Simulation summary

At the HSE06@PBE level, the (11-20) surface of Sr2OS [R-3m] (5.9 Å slab) shows a conduction band minimum below the vacuum level of 2.1 eV.

According to MACE-MPA-0 (machine-learned potential), Li2GeO3 [Cmc21] has an atomic volume of 11 A^3/atom. As measured, Li2GeO3 (Cmc21) has a volume of 10.66 Å³/atom (diffraction).

According to DFT (PBE), the (1 0 0) surface of NbMoAs2 [Imm2] (10.0 Å slab) has a work function Φ of 4.3 eV.

According to HSE06@PBE, a (001)-oriented film of CaCl2 (thickness of about 10 Å, with substitution of the outermost Ca by Sr) has a calculated E_g of 6.0 eV.

At the HSE06@PBE level, the (1 0 0) surface of Si3GeSn2 [Imm2] (4.1 Å layer with hydrogen surface passivation) shows a calculated E_g of 2.1 eV.

According to DFT (PBE), Sn4As3 [R-3m] has an atomic volume of 27 A^3/atom. In the lab, it shows a volume of 24.76 Å³/atom (diffraction).

According to HSE06@PBE, the (0 0 1) surface of alpha-cristobalite GeO2 [P41212] (11.0 Å slab) has an ionisation energy of 9.5 eV.

At the B3LYP level, BaPbS2O6 [P21/m] shows a calculated E_g of 5.3 eV.

According to MACE-MPA-0 (machine-learned potential), VW2Si3Ge3 [Cm] has an arithmetic mean of the Voigt and Reuss shear moduli of 139.2 GPa, a VRH-averaged elastic modulus E of 331.9 GPa, a Γ-point frequency of the computational cell's topmost phonon branch of 304.0 cm⁻¹, a mixing energy relative to VW2Si6 and VW2Ge6 in the C2/m structure of 20.84 meV atom⁻¹, a Poisson's ratio (Hill) of 0.192 and a v_L (polycrystal) of 6.235 km/s.

At the HSE06@PBE level, the (0 1 0) surface of ordered Hf0.5Zr0.5O2 [Pmmn] (5.4 Å slab) shows an ionisation energy of 6.1 eV.

At the DFT (PBE) level, a neutral Rb vacancy in RbO3Cl [R3m] (35-atom cell) shows a net spin magnetic moment per cell of 1 μ_B and a max. atomic spin moment m_s of 0.040 μ_B.

At the r2SCAN meta-GGA level, TiCuAl4 [Cmmm] shows an a of 9.056 Å, a lattice parameter b of 11.07 Å and a c-axis lattice parameter of 4.335 Å.

At the DFT-LDA level, Ta substituting for Ti in HfTiC2 [R-3m] (1 in 7) shows a ΔE_sub of -0.2 eV.

According to RPBE, cassiterite (SnO2) has a ΔE_f of -1.3 eV atom⁻¹. When SnO2 (P42/mnm) is measured, the formation enthalpy is -580 kJ/mol (rutile).

At the DFT (PBE) level, the (11-20) surface of PdTeSe [P3m1] (3.9 Å slab) shows a conduction band minimum below the vacuum level of 4.1 eV.

According to r2SCAN meta-GGA, the (11-20) surface of ordered Sc0.5Ga0.5N [P3m1] (6.7 Å slab) has an ionisation energy of 4.6 eV.

According to DFT (PBEsol), the (11-20) surface of Al2CS [P3m1] (3.4 Å slab) has a conduction band minimum below the vacuum level of 3.5 eV.

According to DFT (PBE), a Zn dopant on a Ga site in LiPtGa2 [Fm-3m] (1 out of 16) has a near-Fermi-level density of states (DOS, window half-width ≈ 0.4 eV) of 0.228 states/eV per atom.

According to r²SCAN+rVV10, TaGe2 [P6222] (remark: doubtful: it includes the strain energy of another functional's geometry) has a ΔE_f of -0.2 eV atom⁻¹.

According to DFT (PBEsol), a P dopant on a S site in tetragonal PtS (-1% biaxial strain in the (001) plane, 1/16 doping) has an a of 3.439 Å, a c-axis lattice parameter of 6.147 Å, an average distance from the impurity site to the 4 nearest atoms of 2.288 Å and a change in average atomic volume of 0.443 %.

According to vdW-DF-C09, the (11-20) surface of AlN (6.3 Å slab) has a surface energy per unit area of 2.8 J/m2.

At the MS2 level, the (1 1 0) surface of chernovite-(Y) (YAsO4) (5.0 Å slab) shows a conduction band minimum below the vacuum level of 3.7 eV.

According to DFT-LDA, TlInSe2 [I4/mcm] has a ΔE_f of -0.5 eV atom⁻¹.

At the DFT (PBE) level, the (11-20) surface of CaV2As2 [P-3m1] (7.9 Å slab) shows a near-Fermi-level density of states (DOS, window half-width ≈ 0.2 eV) of 0.749 states/eV per atom.

At the DFT (PBE) level, ordered Sn0.375Si0.125Ge0.5 [P3m1] shows an a of 4.280 Å and a c-axis lattice parameter of 14.07 Å.

At the HSE03 level, Be3ZnSSe3 [R3m] shows a calculated E_g of 3.3 eV.

At the SevenNet-l3i5 (machine-learned potential) level, a neutral Li-on-Ag antisite in Li3Ag [Fm-3m] (32-atom cell, Li-rich) shows a defect formation energy of 0.2 eV.

According to DFT (PBE), TiIrO3 [R3c] has a ΔE_f of -1.6 eV atom⁻¹.

At the MACE-MPA-0 (machine-learned potential) level, Mn3Fe3SbP2 [P-6] shows an atomic volume of 12 A^3/atom.

According to DFT-LDA, the (0 1 0) surface of Hf3CoPd2Ge3 [Amm2] (5.9 Å slab) (remark: doubtful: it includes the strain energy of another functional's geometry) has a surface energy per unit area of 2.5 J/m2.

According to r2SCAN meta-GGA, NaAlSi [P4/nmm] has an a of 4.107 Å and a c-axis lattice parameter of 7.304 Å. Experimentally, it has a = 4.119, c = 7.362 Å (polycrystal).

At the DFT (PBEsol) level, Zr3NbW2N6 [Cm] shows a ΔE_f of -1.1 eV atom⁻¹.